Calculated properties

| crystal | space group | system | observed | functional | remark | theoretical smallest valence-to-conduction band gap at the same k-point [eV] |
|---|---|---|---|---|---|---|
| Ga3ScO6 | R3 | - | - | LDA | - | 3.393 |
| InNbO2S2 | P21 | +0.8% biaxial strain in the (001) plane | - | HSE06@PBE | - | 2.980 |
| GeSc2Te4 | I-4m2 | - | - | AM05 | doubtful: the gap is so narrow that the bands may be crossed or inverted | 0.092 |
| ordered PbHgSe0.5Te1.5 | Cm | +2.4% uniaxial strain along [010] | - | HSE06@PBE | - | 1.094 |
| ordered GaP0.75As0.25 | Amm2 | - | - | HSE06@PBE | - | 2.120 |
| GeZn2O3 | C2 | on the lattice of CdZn2O3 | - | PBE | - | 1.796 |
| GeSe | - | isolated sheet | - | HSE06 | - | 1.542 |
| AuSbSSe | R3m | at 1 GPa | - | PBE+D3 | - | 1.385 |
| cuprite Cu2O | - | - | band gap 2.1 eV (cuprite) | r²SCANh | - | 1.684 |
| ordered Sn0.5Si0.5S2 | C2 | - | - | HSE06@PBE | - | 2.676 |
| WMoS3Se | P3m1 | - | - | HSE06@PBE | - | 1.968 |
| SnCO4 | Cc | -2% biaxial strain in the (001) plane | - | PBEsol | - | 2.673 |
| wurtzite AlN | P63mc | - | band gap 6.2 eV (2H, 300 K) | HSE06@PBE | - | 5.376 |
| cubic perovskite MgKF3 | - | +0.5% biaxial strain in the (110) plane | - | LDA | - | 6.891 |
| Ga2Ca5As6 | Pbam | +1.2% biaxial strain in the (100) plane | - | PBE0 | - | 1.471 |
| ordered InAl0.75Ga0.25O3 | R3 | - | - | HSE06@PBE | - | 3.707 |
| BiInLi2S4 | C2/m | - | - | WC | - | 1.957 |
| C | Fd-3m | - | smallest direct gap 7.0 eV (diamond, approximate, optical spectrum threshold) | PBE0 | - | 7.750 |
| ordered Sn0.25Si0.5Ge0.25O2 | P-1 | - | - | PBE0 | - | 5.271 |
| AuScSe2 | P3m1 | - | - | HSE06 | - | 0.724 |
| TlKO2 | R-3m | - | - | PBEsol | - | 1.089 |
| LaSbIn2O6 | P-3m1 | at 6 GPa | - | HSE06@PBE | - | 3.410 |
| high quartz (SiO2) | - | -1% uniaxial strain along [11-20] | unstrained SiO2 (P42/mnm): optical gap 8.75 eV (single crystal, 290 K, optical absorption threshold) | r2SCAN | - | 6.463 |
| CdPbCs2Br6 | Pmm2 | +2.4% uniaxial strain along [010] | - | LDA | - | 1.945 |